DFT results

At the r2SCAN+rVV10 level, Ca6WH12 (R-3) shows a formation energy of -0.51 eV/atom.
At the r2SCAN level, PbAu$_2$U (P6$_3$/mmc, no. 194) shows a formation energy of -0.33 eV/atom.
According to r2SCAN, YLiCs$_2$F$_6$ (Fm$\bar{3}$m, no. 225) has a formation energy of -3.59 eV/atom.
At the r2SCAN level, V$_{12}$B$_{16}$H (Cmm2, no. 35) shows a formation energy of -0.82 eV/atom.
According to r2SCAN, ThAcB$_2$C$_2$ (P2/m, no. 10) has a formation energy of -0.41 eV/atom.
According to r2SCAN, CoSmSi$_2$ (Cmcm, no. 63) has a formation energy of -0.74 eV/atom.
At the r2SCAN level, full-Heusler GaFeCo$_2$ shows a formation energy of -0.25 eV/atom. Measurements on it find a formation enthalpy of -103.2 kJ/mol, or -0.2674 eV/atom (powder, 298 K, high-temperature direct synthesis calorimetry).
At the r2SCAN level, Chevrel-phase Mo$_3$CuS$_4$ (P$\bar{1}$, no. 2) shows a formation energy of -0.71 eV/atom.
According to r2SCAN+rVV10, AuPt (R$\bar{3}$m, no. 166) has a formation energy of 0.02 eV/atom.
At the r2SCAN+rVV10 level, ZnBa$_2$AsN (P4/mmm, no. 123) shows a formation energy of -0.77 eV/atom.
According to PBE, RhNb (P4/mmm, no. 123) has a formation energy of -0.42 eV/atom.
At the r2SCAN+rVV10 level, CaTlI$_3$ (Cmcm, no. 63) shows a formation energy of -1.41 eV/atom.
At the r2SCAN+U level, RbVTeO6 (P3) shows a formation energy of -1.80 eV/atom.
According to r2SCAN, AgBaP (P6$_3$/mmc, no. 194) has a formation energy of -0.89 eV/atom.
According to r2SCAN+rVV10, Al$_3$Ru$_2$Li (P4/mmm, no. 123) has a formation energy of -0.57 eV/atom.
According to r2SCAN, DyCo₂NiB₂ (Cmmm) has a formation energy of -0.46 eV/atom.
At the HSE06+D3 level, MgGa2Se4 (P-42m) shows a formation energy of -0.90 eV/atom.
At the r2SCAN level, AuLu$_8$Na$_7$S$_{16}$ (P2, no. 3) shows a formation energy of -2.01 eV/atom.
At the r2SCAN+rVV10 level, AlSb (F-43m) shows a formation energy of -0.24 eV/atom. In the lab, it shows a formation enthalpy of -50.2 kJ/mol (zincblende, 300 K).
According to r2SCAN, RuGdSi (P4/nmm, no. 129) has a formation energy of -0.85 eV/atom.
At the r2SCAN+rVV10 level, TlSi$_2$P$_2$ (C2/m, no. 12) shows a formation energy of -0.12 eV/atom.
According to r2SCAN, phase III Na$_2$SO$_4$ has a formation energy of -1.97 eV/atom. When it is measured, the formation enthalpy is -330.9 kcal/mol (III, 298 K).
At the r2SCAN level, orthorhombic MgSiN$_2$ (Pna2$_1$, no. 33) shows a formation energy of -1.37 eV/atom.
According to r2SCAN, Lu3ThP4 (Pm-3m) has a formation energy of -1.75 eV/atom.
According to r2SCAN, ZnF$_2$ (Fm$\bar{3}$m, no. 225) has a formation energy of -2.46 eV/atom. In the lab, ZnF2 (P42/mnm) shows a formation enthalpy of -764 kJ/mol (298 K).
At the r2SCAN level, MgNb2O6 (P-31m) shows a formation energy of -2.89 eV/atom. In experiments on MgNb2O6 (Pbcn), the formation enthalpy is -2576 kJ/mol (powder, DSC heat of reaction of MgO with Nb2O5).
At the r2SCAN level, Cs2KYF6 (Fm-3m) shows a formation energy of -3.60 eV/atom.
At the r2SCAN level, Hf$_4$Hg$_2$BiN$_3$ (P$\bar{6}$m2, no. 187) shows a formation energy of -1.06 eV/atom.
According to r2SCAN+rVV10, Y$_2$GeI$_2$ (R$\bar{3}$m, no. 166) has a formation energy of -1.45 eV/atom.
According to r2SCAN, RaPtSi (P213) has a formation energy of -0.95 eV/atom.
At the r2SCAN level, InAuPt$_4$P (P4/mmm, no. 123) shows a formation energy of -0.41 eV/atom.
At the PBE level, AlBaSi (P6$_3$/mmc, no. 194) shows a formation energy of -0.40 eV/atom.